We ran DFT (PBEsol) on the (111) surface of diamond-cubic Ge (Fd-3m) (6.6 Å film, hydrogen-capped) and found that its distance between the film's outermost nuclei other than H is 4.002 Å and its shortest distance between two atoms other than H is 2.442 Å. We ran DFT-LDA on cadmium titanium chloride (CdTiCl$_{6}$) (#5) (remark: doubtful) and found that its hole mass (harmonic mean over directions) is 1.792 m_e. When neutral $\mathrm{v_{O}}$ in cadmium nickel oxide (CdNiO$_{2}$) (#166) (32-atom cell, μ$_{i}$ = μ$_{i}$(pure element)) is calculated with DFT (PBEsol), the defect formation energy is 2.51 eV. When the (11$\bar{2}$0) facet of mercury zinc selenide (Hg$_{4}$ZnSe$_{5}$) (#160) (thickness t = 8.7 Å) is calculated with DFT (PBEsol), the electron affinity is 4.78 eV. Measurements on Bi (phase not stated) find a mean surface energy of 0.55 J/m² (523 K, approximate value). When the (11-20) surface of rhombohedral Bi (R-3m) (6.9 Å film) is calculated with PET-MAD-S 1.6 (machine-learned potential), the surface energy is 0.52 J/m². We ran DFT-LDA on Cs2ClI (R-3m) and found that its volume is 44.6 Å³ per atom. Experimentally, bulk ScPdSb (F-43m) has a band gap of 0.23 eV. We ran hybrid DFT (HSE06) on the half-Heusler ScPdSb(110) surface (#216) (thickness t = 11.1 Å) and found that its theoretical band gap is 0.26 eV. We ran PET-OMAD-S (machine-learned potential) on InGa2Al2As5 (I-4m2) and found that its bulk modulus is 63 GPa. When neutral $\mathrm{v_{As}}$ in In$_{2}$SbAs (#115) (32 atoms per supercell) is calculated with DFT-LDA, the theoretical gap between filled and empty levels is 0.000 eV. Measurements on Ag (Fm-3m) find a mean surface energy of 1.12 J/m² (polycrystal). We ran DFT-LDA on the hcp metallic silver(0001) surface (#194) (thickness t = 4.7 Å) (remark: doubtful: it includes the strain energy of another functional's geometry) and found that its surface energy is 1.15 J/m². We ran PBE0@PBE on the sodium aurate(100) surface (#12) (thickness t = 11.9 Å) and found that its ionization potential is 7.23 eV. We ran DFT (r2SCAN) on the hexagonal gadolinium trichloride(0001) surface (thickness t = 6.1 Å) (remark: doubtful: it includes the strain energy of another functional's geometry) and found that its surface energy is 0.43 J/m². In experiments on NaHg2 (P6/mmm), the volume is 23.58 Å³/atom (diffraction). We ran DFT (PBE) on the Na-Hg compound NaHg$_{2}$ (#191) and found that its volume is 25.8 Å³ per atom. We ran PET-MAD-S 1.6 (machine-learned potential) on neutral $\mathrm{v_{Mo}}$ in titanium molybdenum nitride (TiMoN$_{2}$) (#164) (36-atom cell, μ$_{i}$ = μ$_{i}$(pure element)) and found that its defect formation energy is 0.44 eV. We ran DFT (PBE) on the (110) surface of YScAs2 (P4/mmm) (8.4 Å film) (remark: doubtful) and found that its density of states within about 0.2 eV of the Fermi level is 0.088 states/eV per atom. We ran PBE+D3 on gallium aluminum indium oxide (Ga$_{2}$AlInO$_{6}$) (#8) and found that its mean electron mass is 0.26 electron masses. In the lab, bulk C (diamond, Fd-3m) shows a band gap of 5.3 eV (300 K). We ran HSEsol on the (10$\bar{1}$0) facet of lonsdaleite (carbon) (4.3 Å layer with hydrogen surface passivation) and found that its theoretical band gap is 3.42 eV. When Sc2AlIn3N6 (P2/m) is calculated with B3LYP (remark: doubtful: it includes the strain energy of another functional's geometry), the energy of mixing from ScInN2 and AlInN2 in the P2/m structure is 19.66 meV/atom. When neutral $\mathrm{v_{W}}$ in WMoSe$_{3}$Te (#156) (24 atoms per supercell) is calculated with DFT-LDA (remark: doubtful: the moment doesn't fit the electron count, so bands are partly filled on this k-mesh), the net spin moment of the cell is 1.111 μB and the largest spin moment on one atom is 0.161 μB. In experiments on AlN (P63mc), the ionisation energy is 9.5 eV (air-exposed epitaxial film, unchanged after sputter and anneal, synchrotron ARUPS). When the layered hexagonal aluminium nitride(0001) surface (thickness t = 6.3 Å) is calculated with HSE06@PBE, the ionization potential is 6.32 eV. When the NaCl-type lithium hydride(110) surface (thickness t = 5.6 Å) is calculated with PBE+D3 (remark: doubtful: it includes the strain energy of another functional's geometry), the surface energy is 0.97 J/m². We ran DFT (PBEsol) on scandium aluminum indium nitride (Sc$_{3}$Al$_{2}$InN$_{6}$) (#25) and found that its mean distance from Al to its 6 nearest neighbours is 2.133 Å. When neutral $\mathrm{v_{Mo}}$ in molybdenum ruthenium iridium oxide (Mo$_{2}$RuIrO$_{8}$) (#65) (24 atoms per supercell) is calculated with DFT (PBE) (remark: doubtful: the average over energy may be far from the value at the Fermi level itself, and can even change the other way), the density of states within about 0.4 eV of the Fermi level is 0.525 states/eV per atom. When SnSi3 (P3) is calculated with DFT (PBE), the volume is 23.8 Å³ per atom.